First-principles data

PET-OMAD-S (machine-learned potential) run on wurtzite magnesium selenide [#186] (remark: without LO-TO splitting) finished: highest optical phonon frequency at Γ = 285 cm⁻¹
SevenNet-0 (machine-learned potential) run on In2Pd3Ge [#166] (remark: without LO-TO splitting) finished: highest optical phonon frequency at Γ = 224 cm⁻¹
LDA run on NaCs3H4 [#47] (remark: without LO-TO splitting) finished: highest optical phonon frequency at Γ = 848 cm⁻¹
CHGNet 0.3.0 (machine-learned potential) run on RuIr [#187], -3.6% biaxial strain in the (0001) plane (remark: without LO-TO splitting) finished: highest optical phonon frequency at Γ = 168 cm⁻¹
SevenNet-0+D3(BJ) (machine-learned potential) run on BaFBr [#216], at 4 GPa (remark: without LO-TO splitting) finished: highest optical phonon frequency at Γ = 167 cm⁻¹
PET-MAD-S 1.6 (machine-learned potential) run on rock-salt zirconium(III) nitride [#225], -1.5% biaxial strain in the (001) plane (remark: without LO-TO splitting) finished: highest optical phonon frequency at Γ = 512 cm⁻¹
r2SCAN run on BiI3 (bismuth(III) iodide), nanosheet (remark: without LO-TO splitting) finished: highest optical phonon frequency at Γ = 148 cm⁻¹
SevenNet-l3i5 (machine-learned potential) run on Ga5AlN5Sb [Cm] (remark: without LO-TO splitting) finished: highest optical phonon frequency at Γ = 779 cm⁻¹
PBEsol run on WC-type vanadium(III) nitride [#187], +3% uniaxial strain along [1-100] (remark: without LO-TO splitting) finished: highest optical phonon frequency at Γ = 600 cm⁻¹
LDA run on WS3 (tungsten(VI) sulfide) [#221] (remark: without LO-TO splitting) finished: highest optical phonon frequency at Γ = 389 cm⁻¹
PET-OMat-S (machine-learned potential) run on Cd7Ge [P4/mmm] (remark: without LO-TO splitting) finished: highest optical phonon frequency at Γ = 114 cm⁻¹
rev-vdW-DF2 run on CdAl2SnO6 [P-3m1], +1.5% biaxial strain in the (0001) plane (remark: without LO-TO splitting) finished: highest optical phonon frequency at Γ = 826 cm⁻¹
PBE run on LuNbO4 (lutetium orthoniobate) [#65] (remark: without LO-TO splitting) finished: highest optical phonon frequency at Γ = 775 cm⁻¹
PBEsol run on GaN (gallium mononitride) (remark: without LO-TO splitting) finished: highest optical phonon frequency at Γ = 679 cm⁻¹ [measured: highest zone-centre phonon = 692 cm⁻¹ (300 K, inelastic x-ray scattering)]
SevenNet-0 (machine-learned potential) run on Nb2S5 [#139] (remark: without LO-TO splitting) finished: highest optical phonon frequency at Γ = 489 cm⁻¹
GFN1-xTB (tight binding) run on Ge4Si3C3 [R3m] (remark: without LO-TO splitting) finished: highest optical phonon frequency at Γ = 881 cm⁻¹